Simulation summary

We ran MACE-MPA-0 (machine-learned potential) on Br5MoORb2 in I4mm (remark: doubtful: it relaxed to a cell whose proportions differ from the given one's by over 8%) and found that its V/N is 33 Å³/atom.
When silicon carbide in Pnnm (pressurized to 3 GPa) is calculated with LDA, the V/N is 10 Å³/atom. Measurements on SiC (R3m) at ambient pressure find a volume of 10.35 Å³/atom (diffraction).
We ran r²SCAN-L on Ca2MgSe3 in Cc and found that its V/N is 32 Å³/atom.
We ran HSE06 on CaHfSb in P4/nmm and found that its V/N is 26 Å³/atom.
When GeIrV6 in Pm-3 is calculated with r²SCAN-L, the V/N is 14 Å³/atom.
We ran TM on BeCdHgSe3 in Cm and found that its V/N is 24 Å³/atom.
We ran OFR2 on CGa2Rh2Y in Fmmm and found that its V/N is 16 Å³/atom.
When O4Ti3 in I4/mmm is calculated with MACE-MPA-0 (machine-learned potential), the V/N is 10 Å³/atom.
We ran r²SCAN on ordered Ga0.75Al0.25Sb in Amm2 (uniaxial [001] strain of +1.2%) and found that its V/N is 29 Å³/atom.
When chalcopyrite magnesium silicon arsenide in I-42d is calculated with LDA, the V/N is 23 Å³/atom.
When CdO6Ra2Se in Fm-3m is calculated with r²SCAN, the V/N is 14 Å³/atom.
When Ba5N2S2 in C2/m is calculated with r²SCAN, the V/N is 30 Å³/atom.
We ran r²SCAN on AuFe4Zr in F-43m (-1% (001) biaxial strain) and found that its V/N is 14 Å³/atom.
We ran r²SCAN on GeIn2SnSr3 in Imm2 and found that its V/N is 32 Å³/atom.
When Pd3Ti in I4/mmm is calculated with AM05, the V/N is 14 Å³/atom. As measured, Pd3Ti (Pm-3m) has a volume of 13.94 Å³/atom (diffraction).
We ran BEEF-vdW on AgAlMo3Nb3 in R3 and found that its V/N is 17 Å³/atom.
When Al3Cu2Ti in Pm is calculated with LDA, the V/N is 14 Å³/atom.
We ran HSE06 on AgHgLiS4Si in I-4 and found that its V/N is 22 Å³/atom.
We ran r²SCAN+D4 on Cs2GaInSe4 in C2 and found that its V/N is 36 Å³/atom.
We ran r²SCAN on LiInSSe in I212121 (+3% uniaxial strain along [100]) and found that its V/N is 25 Å³/atom.
When AlNi2Sc in P4/mmm is calculated with mBEEF, the V/N is 14 Å³/atom.
When AlIn2MgSr2 in Cm is calculated with HSE06, the V/N is 29 Å³/atom.
We ran r²SCAN on PdCuIn2 in P4/mmm and found that its V/N is 17 Å³/atom.
When Cu2PS4 in I-42m is calculated with HSE06 (remark: doubtful: it relaxed to a cell whose proportions differ from the given one's by over 8%), the V/N is 20 Å³/atom.